ordered Hf0.5Ti0.5O2 (I-4m2, no. 119); PET-OMAD-S (machine-learned potential); mean atomic volume: 12.6 Å^3/atom
Ga2PAs (P3m1); SevenNet-0 (machine-learned potential); mean atomic volume: 22.2 Å^3/atom
SnMoO4F2 (Pmmm); WC; mean atomic volume: 15.4 Å^3/atom
ordered NaTa0.5Nb0.5O3 (P4/mmm, no. 123); PET-OMat-S (machine-learned potential); mean atomic volume: 12.7 Å^3/atom
Co6TiSi2 (P-6), at 9 GPa; DFT-PBEsol; mean atomic volume: 10.3 Å^3/atom
bcc Ta, +4.5% (110) biaxial strain; optB88-vdW; mean atomic volume: 18.8 Å^3/atom [experiment: unstrained Ta (Im-3m): volume = 18.06 Å³/atom (diffraction)]
SnZn2O3 (P3m1, no. 156); DFT-r2SCAN; mean atomic volume: 13.7 Å^3/atom
NbW3S2Se6 (P3m1, no. 156), +3.6% (0001) biaxial strain; rev-vdW-DF2; mean atomic volume: 21.3 Å^3/atom
TaWMo2S8 (Pmm2, no. 25), +0.8% strain applied along the [001] axis; PBE+D3(BJ); mean atomic volume: 17.7 Å^3/atom
Mg3Zn4S3Se4 (Imm2, no. 44), -4.5% (001) biaxial strain; vdW-DF-cx; mean atomic volume: 22.5 Å^3/atom
MnCoW2O8 (P2, no. 3), -2.25% strain applied along the [001] axis; DFT-PBEsol; mean atomic volume: 10.7 Å^3/atom
CdIn2Se4 (I-42m, no. 121), -2.4% (001) biaxial strain; MACE-MPA-0 (machine-learned potential); mean atomic volume: 29.9 Å^3/atom
Hf2SnO6 (P-3m1, no. 164); MACE-MPA-0 (machine-learned potential); mean atomic volume: 11.0 Å^3/atom
ordered Ga0.5Al1.5O3 (R3, no. 146); SevenNet-l3i5+D3(BJ) (machine-learned potential); mean atomic volume: 8.9 Å^3/atom
InSc3O6 (R3, no. 146); DFT-PBEsol; mean atomic volume: 11.8 Å^3/atom
In2Ga2SiO8 (C2/m, no. 12); DFT-PBEsol; mean atomic volume: 12.3 Å^3/atom
Ag (I4/mmm); DFT-PBE; mean atomic volume: 18.0 Å^3/atom [experiment: Ag (Fm-3m): volume = 17.05 Å³/atom (293 K, diffraction)]
Ba2Hg3As2O2 (I4/mmm, no. 139); DFT-PBEsol; mean atomic volume: 21.4 Å^3/atom
BaAl2SnO6 (I-42m, no. 121); SevenNet-l3i5 (machine-learned potential); mean atomic volume: 11.3 Å^3/atom
FeMnO2 (C2/m); revPBE; mean atomic volume: 10.7 Å^3/atom
CdI2-type HfSe2; DFT (LDA); mean atomic volume: 23.3 Å^3/atom
PtNi3Si4 (Pm, no. 6); PET-OMat-S (machine-learned potential); mean atomic volume: 13.0 Å^3/atom
GeSiCSn (Pm, no. 6), -0.5% (010) biaxial strain; DFT-PBEsol; mean atomic volume: 18.0 Å^3/atom
ordered Hf0.5Ti0.5B (P21/m, no. 11), +1% (001) biaxial strain; PET-OMat-S (machine-learned potential); mean atomic volume: 12.1 Å^3/atom